Calculated properties

## AgInSnTeSe3 (space group P1)
MACE-MPA-0+D3(BJ) (machine-learned potential) results
G_VRH: 13.69 GPa
aggregate Young's modulus Y (VRH): 35.98 GPa
ω_max(Γ) of the simulation cell: 212.1 cm^-1
excess enthalpy over a mechanical mixture of I-4 AgInSnTe4 and I-4 AgInSnSe4: 3.944 meV/atom
Poisson's ratio νH in the Hill approximation: 0.314
longitudinal wave speed cL in a polycrystal: 2.957 km s⁻¹

## HfTi2Hg3 (space group #123)
PBEsol results
B0: 127 GPa

## LiSn2I5 (space group #5), -1% strain applied along the [100] axis
HSE06 results
calculated min. direct gap: 1.913 eV

## Ag3AuSn2 (space group #164)
PET-OMat-S (machine-learned potential) results
volume: 20.6 Å³/atom

## PdCo2InSb (space group P3m1)
r²SCAN results
elastic stiffness constant C33: 240.6 GPa
elastic stiffness constant C44: 53.16 GPa
Poisson's ratio νH in the Hill approximation: 0.324
longitudinal wave speed cL in a polycrystal: 4.770 km s⁻¹
vt (polycrystal): 2.434 km s⁻¹
Debye characteristic temperature from elastic data: 321.2 K

## Sr4As2O (space group I4mm)
HSE06 results
remark: doubtful: it includes the strain energy of another functional's geometry
ΔHf: -1.73 eV/atom

## TaNbCo3Ni (space group #160)
PBEsol results
calculated band gap: 0.00 eV

## Ti2CoIr2CuGa2 (space group #115)
r²SCAN results
magnetic moment per atom: 0.17 μB per atom

## HfZrCu2 (space group P4mm)
PBEsol results
minimum optical phonon frequency ω_min at the Γ point (imaginary modes negative): 125.7 cm^-1
phonon-limited basal-plane resistivity at 300 K: 15.17 μΩ-cm
phonon contribution to the c-axis resistivity at 300 K: 20.54 μΩ-cm
electron-phonon coupling parameter: 0.352
electron mean free path at 300 K: 6.947 nm

## KRbPdO2 (space group #12)
HSE06 results
calculated band gap: 3.18 eV

## monoclinic Ag2CO3, under 4 GPa
HSEsol results
calculated min. direct gap: 2.613 eV

## ordered In0.25Al0.75As (space group #8)
HSE06 results
lattice parameter along the a axis: 13.56 angstrom
length of lattice vector b: 4.089 angstrom
c-axis lattice parameter: 7.086 angstrom
ρ_calc: 4.252 g cm⁻³
avg. NN distance rNN: 2.473 angstrom
β (conventional cell): 100.0 degrees

## ordered Mg0.75Cd0.25S (space group #215), -2.25% strain applied along the [001] axis
PET-OMAD-S (machine-learned potential) results
average lattice thermal conductivity at 300 K: 8.431 W m-1 K-1
κL perpendicular to c at 300 K: 8.439 W m-1 K-1
lattice thermal conductivity κL along c at 300 K: 8.414 W m-1 K-1
average κL at 300 K (isotopically pure): 8.655 W m-1 K-1

## ordered Ge0.25Si0.75 (space group #63), (001) biaxial strain, ε = -2.25%
PBEsol results
remark: doubtful: the gap is so narrow that the bands may be crossed or inverted
calculated band gap: 0.04 eV

## LiZrPdGa (space group F-43m)
SOGGA results
CBM effective mass: 1.17 m₀

## SrSc2S4 (space group #97)
rev-vdW-DF2 results
ΔHf: -1.90 eV/atom

## LiGaI4 (space group #82)
r²SCAN+D3(BJ) results
average ε∞: 3.472
n_avg (long-wavelength limit, mean over directions): 1.863
optical birefringence (extraordinary minus ordinary): 0.042

## Tl2CdZnF6 (space group #225)
PET-MAD-S 1.6 (machine-learned potential) results
G_VRH: 24.17 GPa
aggregate Young's modulus Y (VRH): 65.64 GPa
elastic stiffness constant C11: 126.3 GPa
elastic stiffness constant C12: 52.39 GPa
elastic stiffness constant C44: 18.06 GPa
Poisson's ratio νH in the Hill approximation: 0.358

## Ca2PdCuN2 (space group #47)
LDA results
remark: doubtful: it includes the strain energy of another functional's geometry
ΔHf: -0.76 eV/atom

## Ba2SrCl6 (space group #189)
r²SCAN+D3(BJ)-ATM results
CBM effective mass: 0.59 m₀

## InSbO2 (space group #166)
HSE06 results
minimum optical phonon frequency ω_min at the Γ point (imaginary modes negative): 76.50 cm^-1

## CuCN2 (space group #63), at the lattice parameters of NiCN2
PBEsol+SOC results
D(E) averaged from about 0.4 eV below to about 0.4 eV above EF: 0.536 states/eV per atom

## LaAgCdP2 (space group P3m1)
optB88-vdW results
remark: doubtful
CBM effective mass: 0.15 m₀

## Ga2AlN2As (space group P3m1)
PBEsol results
B0: 120 GPa

## PbZnSe2 (space group #8)
BEEF-vdW results
CBM effective mass: 0.65 m₀

## RbTlSn2Cl6 (space group #146)
LDA results
remark: doubtful: it relaxed to a cell whose proportions differ from the given one's by over 8%
volume: 28.1 Å³/atom

## CdAs2 (space group I4122), -1.5% uniaxial strain along [110]
LDA results
strain energy: 1.130 meV/atom
applied uniaxial stress (σ > 0 for tension): -0.995 GPa

## AgBSe2 (space group #15)
r²SCAN+rVV10 results
remark: doubtful: it relaxed to a cell whose proportions differ from the given one's by over 8%
calculated band gap: 1.42 eV

## KTlGeCl6 (space group #216), at the lattice parameters of CsKGeCl6
HSE06 results
calculated band gap: 3.61 eV

## SrYAu2Ga2 (space group #164)
r²SCAN results
ΔHf: -0.83 eV/atom

## Rb2InSbTe4 (space group #10), at the lattice parameters of Rb2YSbTe4
r²SCAN results
remark: doubtful
average ε∞: 9.412
n_avg (long-wavelength limit, mean over directions): 3.068

## Sr2Nb2O7 (space group Cmc21)
SevenNet-0 (machine-learned potential) results
volume: 14.5 Å³/atom
experiment: volume 13.58 Å³/atom (diffraction)